Calculations on IrPtGe<sub>2</sub> (Pmc2<sub>1</sub>, no. 26) with PET-OMAD-S (machine-learned potential) yield a formation energy of -0.45 eV per atom.
With GGA-PBE, we obtain for K<sub>2</sub>NiAs<sub>2</sub> (Cmcm, no. 63) (remark: doubtful: it includes the strain energy of another functional's geometry) a formation energy of -0.36 eV per atom.
Calculations on PtInSn (Pmmn, no. 59) with r²SCAN (remark: doubtful: it includes the strain energy of another functional's geometry) yield a formation energy of -0.56 eV per atom.
With SevenNet-l3i5 (machine-learned potential), we obtain for Co<sub>6</sub>GeSi<sub>5</sub> (Pmm2, no. 25) a formation energy of -0.42 eV per atom.
Calculations on MgCuBiBr (P4/mmm) with LDA yield a formation energy of -0.18 eV per atom.
Calculations on a freestanding sheet of tantalum diselenide with GGA-PBEsol yield a formation energy of -0.81 eV per atom.
Calculations on Sn2GeSi (R3m) with GGA-PBE yield a formation energy of 0.18 eV per atom.
With GGA-PBEsol, we obtain for PbHgSeTe (P3m1, no. 156) a formation energy of -0.15 eV per atom.
With MACE-MPA-0 (machine-learned potential), we obtain for Pd<sub>2</sub>CoPtGe<sub>4</sub> (Pm, no. 6) a formation energy of -0.40 eV per atom.
Calculations on Heusler TiCo2Sn (Fm-3m) with PET-OMat-S (machine-learned potential) yield a formation energy of -0.38 eV per atom. Experimentally, TiCo2Sn (Fm-3m) has a formation enthalpy of -154 kJ/mol (powder, 298 K, high-temperature direct synthesis calorimetry).
With GGA-PBE, we obtain for RuTiSn (P6<sub>3</sub>/mmc, no. 194) a formation energy of -0.35 eV per atom.
Calculations on Ce<sub>3</sub>GaBr<sub>3</sub> (Pm-3m, no. 221) with PET-OMat-S (machine-learned potential) yield a formation energy of -1.27 eV per atom.
With GGA-PBE, we obtain for Hf<sub>3</sub>GeO<sub>8</sub> (C2/m, no. 12) a formation energy of -3.02 eV per atom.
Calculations on PdPt2Ni9 (P4/mmm) with GGA-PBE yield a formation energy of -0.04 eV per atom.
Calculations on ZnTe (P63mc) with GGA-PBEsol (remark: doubtful: it includes the strain energy of another functional's geometry) yield a formation energy of -0.36 eV per atom. In experiments on ZnTe (F-43m), the formation enthalpy is -28.1 kcal/mol (298 K).
Calculations on ordered WS<sub>0.5</sub>SeTe<sub>0.5</sub> (P3m1, no. 156) (P3m1-ordered, unlike-pair fraction 5%) with r2SCAN+D3(BJ) yield a formation energy of -0.53 eV per atom.
With optB88-vdW, we obtain for W2SeTe3 (P-3m1) (P-3m1 order with 5% unlike pairs) (remark: doubtful: it includes the strain energy of another functional's geometry) a formation energy of -0.06 eV per atom.
Calculations on Cu<sub>2</sub>PbZrTe<sub>4</sub> (Pm, no. 6) with GGA-PBEsol yield a formation energy of -0.37 eV per atom.
With vdW-DF-cx, we obtain for ordered ZnS<sub>0.625</sub>Se<sub>0.375</sub> (P3m1, no. 156) (remark: doubtful: it includes the strain energy of another functional's geometry) a formation energy of -0.78 eV per atom.
With GGA-PBE, we obtain for ordered Hf<sub>0.5</sub>Zr<sub>0.5</sub>GeO<sub>4</sub> (C2/m, no. 12) a formation energy of -2.48 eV per atom.
Calculations on W₃NbGeSi₇ (I4mm) with r²SCAN (remark: doubtful: it includes the strain energy of another functional's geometry) yield a formation energy of -0.27 eV per atom.
Calculations on WPbO<sub>4</sub> (Pnna, no. 52) with LDA yield a formation energy of -2.33 eV per atom. In the lab, WPbO4 (I41/a) shows a formation enthalpy of -1121 kJ/mol (298 K, Kubaschewski's thermochemical tables).
With LDA, we obtain for PbGeSbAs (R3m, no. 160) a formation energy of 0.12 eV per atom.
Calculations on PbZnO<sub>2</sub> (Pmma, no. 51) with LDA (remark: doubtful: it includes the strain energy of another functional's geometry) yield a formation energy of -1.16 eV per atom.
With GGA-PBE, we obtain for Mg<sub>4</sub>V<sub>2</sub>O<sub>9</sub> (P-3c1, no. 165) a formation energy of -2.53 eV per atom.
With PBE+D3(BJ), we obtain for cadmium oxide (Fm-3m, no. 225) a formation energy of -1.08 eV per atom. Measurements on it find a formation enthalpy of -61.5 kcal/mol (monteponite, 298 K).
Calculations on Li<sub>2</sub>MgSi<sub>2</sub>O<sub>6</sub> (R-3, no. 148) with MACE-MPA-0 (machine-learned potential) yield a formation energy of -2.50 eV per atom.
With rev-vdW-DF2, we obtain for rocksalt lead selenide (Fm-3m, no. 225) (rock-salt (B1) input geometry) a formation energy of -0.58 eV per atom. As measured, PbSe (Fm-3m) has a formation enthalpy of -100 kJ/mol (clausthalite, 298.15 K).
Calculations on Mg14WGa (Amm2) with GGA-PBEsol yield a formation energy of 0.14 eV per atom.
Calculations on Sn3PbSi (R3m) with LAK (remark: doubtful: it includes the strain energy of another functional's geometry) yield a formation energy of 0.20 eV per atom.
With r²SCAN, we obtain for ordered YSc<sub>0.5</sub>In<sub>0.5</sub>N<sub>2</sub> (C2/m, no. 12) (remark: doubtful: it includes the strain energy of another functional's geometry) a formation energy of -1.48 eV per atom.
Calculations on Ag2PdSn (Pm) with LDA (remark: doubtful: it includes the strain energy of another functional's geometry) yield a formation energy of -0.14 eV per atom.